First-principles data

Task: estimate the DFT-PBEsol result for SiSn(10-10) surface in P63mc (H-terminated 7.3 Å slab).
Answer: calculated band gap Eg 0.92 eV

Task: estimate the DFT (LDA) result for TiTaAl4(010) surface in Amm2 (film thickness 3.9 Å).
Answer: N(E) within ~0.2 eV of EF 0.718 states/eV per atom

Task: estimate the DFT-PBEsol result for Sc2InAl2N5 in Imm2.
Answer: cell parameter a 3.061 angstrom, b lattice parameter 4.418 angstrom, c-axis lattice parameter 15.35 angstrom, density ρ 5.259 g/cc, nearest-neighbor distance averaged over all atoms 2.112 angstrom and mean nearest-neighbour (NN) distance of aluminum for a coordination number of 6 2.119 angstrom

Task: estimate the PBEsol+D3 result for Cu substituting for Zn in Cd2ZnTe3 in I-4m2 (1 in 5) (remark: doubtful: it includes the strain energy of another functional's geometry).
Answer: substitutional energy 1.11 eV

Task: estimate the DFT-PBE result for HfGeSi2O8 in I-4m2.
Answer: cell parameter a 6.429 angstrom, c-axis lattice parameter 6.037 angstrom, density ρ 5.794 g/cc, nearest-neighbor distance averaged over all atoms 1.710 angstrom and mean nearest-neighbour (NN) distance of germanium for a coordination number of 8 2.135 angstrom

Task: estimate the DFT-PBEsol result for a neutral V_Al center in AlCu in P4/mmm (32-atom simulation cell, +1.5% equibiaxial strain parallel to (001)).
Answer: N(E) within ~0.4 eV of EF 0.275 states/eV per atom

Q: What does HSEsol give for In2Ga2AlAs5(11-20) surface in R3m (film thickness 8.4 Å)?
A: The calculated band gap Eg is 1.67 eV.

Task: estimate the DFT-PBE result for a Zr_Hf center (site 2 of 2) in Hf3Ti3O in Cm (8.33% Zr doping).
Answer: cell parameter a 5.406 angstrom, b lattice parameter 9.226 angstrom, c-axis lattice parameter 4.930 angstrom, mean shortest interatomic distance from the doping site 2.276 angstrom and change in average atomic volume 0.203 %

Task: estimate the DFT-PBE result for a (010) slab of TiAl2 (~12 Å thick, outermost Al replaced by Si).
Answer: nearest-neighbor distance averaged over all atoms 2.734 angstrom, vertical distance between the top and bottom atoms 10.10 angstrom and substituent–host NN distance in the slab 2.809 angstrom

Q: What does DFT-PBE give for Hf2Ti2NbC4N in Imm2?
A: The calculated band gap Eg is 0.00 eV.

Q: What does DFT-PBE give for InAlPAs(11-20) surface in R3m (film thickness 6.1 Å)?
A: The ionization potential is 5.43 eV.

Task: estimate the PBE+D3(BJ) result for a 2D sheet of Al2SeS in P-3m1 (2-layer stack).
Answer: calculated band gap Eg 1.65 eV

Q: What does DFT-r2SCAN give for InVO3 in Pnma (remark: doubtful: it includes the strain energy of another functional's geometry)?
A: The heat of formation is -2.17 eV/atom.

In the lab, bulk MgB2 (P6/mmm) shows a band gap of 0 eV (a metal, no gap).
Task: estimate the DFT-r2SCAN result for the (11-20) surface of AlB2-type MgB2 in P6/mmm (6.2 Å film).
Answer: calculated band gap Eg 0.00 eV

Q: What does DFT-PBEsol give for a neutral V_Al center (site 1 of 2) in Al4In7GaN12 in P3m1 (24-atom supercell)?
A: The net μ_spin per cell is 2.991 μB and the maximum local spin moment is 0.511 μB.

Q: What does DFT-r2SCAN give for Co2Ni(0001) surface in P-3m1 (film thickness 18.0 Å) (remark: doubtful: it includes the strain energy of another functional's geometry)?
A: The surface energy per unit area is 2.49 J/m².

Q: What does MACE-MPA-0 (machine-learned potential) give for SnSiO4 in P2?
A: The G_Hill is 19.02 GPa, the Young's modulus E in the Hill approximation is 45.35 GPa, the ν (Hill average) is 0.192, the polycrystalline longitudinal sound velocity is 3.684 km/s, the transverse sound velocity vt of the polycrystalline aggregate is 2.274 km/s and the Debye temperature from elastic constants is 297.2 K.

Task: estimate the PBE+D3(BJ) result for Ga6TeSe5 in Cm.
Answer: effective mass of electrons 0.10 m_0

Q: What does DFT-PBEsol give for Zn3CdSe4O12 in P-1?
A: The ΔE_mix vs. Pnma CdSeO3 and Pnma ZnSeO3 is 4.738 meV/atom.

Q: What does DFT-PBEsol give for a (10-11) film of Sb (about 11 Å thick) (remark: doubtful: a label or description may not fit the structure that was computed)?
A: The N(E) within ~0.2 eV of EF is 0.153 states/eV per atom.

Task: estimate the HSE06@PBE result for Cd2MgSe3(100) surface in I-4m2 (film thickness 8.6 Å).
Answer: calculated band gap Eg 2.57 eV

Task: estimate the DFT-HSE06 result for a (001) film of CaBr2 (about 11 Å thick, with Sr for the outermost Ca).
Answer: calculated band gap Eg 5.09 eV

Task: estimate the DFT-PBE result for hafnium titanate(001) surface in P2/c (film thickness 5.1 Å).
Answer: nearest-neighbor distance averaged over all atoms 1.865 angstrom, slab thickness d between the centres of the outermost atoms 4.206 angstrom and shortest interatomic distance 1.789 angstrom

Q: What does DFT-HSE06 give for Pb2SnSe3(11-20) surface in P-3m1 (film thickness 8.6 Å)?
A: The ionization potential is 4.74 eV.